First-principles data

## hexagonal InAs [P6₃mc], at the lattice parameters of InP
LDA results
mean nearest-neighbour (NN) spacing: 2.524 Å
mean As-site bond distance (CN = 4): 2.525 Å

## monoclinic ordered In₀.₅Ga₀.₅As₀.₅Sb₀.₅ [Cm], ε_biax = +2% in the (010) plane
PBE results
E_strained − E_unstrained: 6.899 meV atom⁻¹
average in-plane stress (σ_xx + σ_yy)/2 (tensile > 0): 1.859 GPa

## tetragonal TiNbNi₄Al₂ [P4/mmm]
revTPSS results
electronic density of states near the Fermi level (within about 0.2 eV): 0.848 states/eV per atom

## trigonal Mo₃ReS₆Se₂ [P3m1]
rev-vdW-DF2 results
electronic density of states near the Fermi level (within about 0.4 eV): 0.265 states/eV per atom

## ZrSnSe4 [P2/m], on the lattice of TiSnSe4
rev-vdW-DF2 results
mean nearest-neighbour (NN) spacing: 2.685 Å
mean Zr-site bond distance (CN = 6): 2.685 Å

## trigonal La₂YTiO₆ [P3m1]
PBEsol results
cell volume per atom: 13.7 Å³ per atom

## orthorhombic Ca₂ScNbO₆ [Pmm2]
PBEsol results
cell volume per atom: 13.1 Å³ per atom

## tetragonal CsMn₂P₂ [I4/mmm]
PBE results
electronic density of states near the Fermi level (within about 0.2 eV): 0.651 states/eV per atom
near-E_F spin polarization: -67.68 %
largest local spin magnetic moment μ_spin: 1.778 μB
measured: ordered moment 2.94 μB (for Mn, at 3.5 K, by neutron diffraction, on a powder)

## cubic Rb₂SiF₆ [Fm-3m], uniaxially strained by +1% along [111]
PBEsol results
E_strained − E_unstrained: 0.104 meV atom⁻¹
σ (uniaxial, tension positive): 0.270 GPa

## rock salt InN [Fm-3m]
SevenNet-l3i5 (machine-learned potential) results
Debye temperature from elastic constants: 452.5 K
measured: InN (wurtzite, P63mc): Debye temperature 660 K (calorimetric, calorimetry)

## trigonal Sc₅AlN₆ [P-3m1]
WC results
remark: doubtful: it includes the strain energy of another functional's geometry
ΔH_f: -1.95 eV/atom

## orthorhombic HfSnO₄ [P2₁2₁2]
PET-MAD-S 1.6 (machine-learned potential) results
cell volume per atom: 12.1 Å³ per atom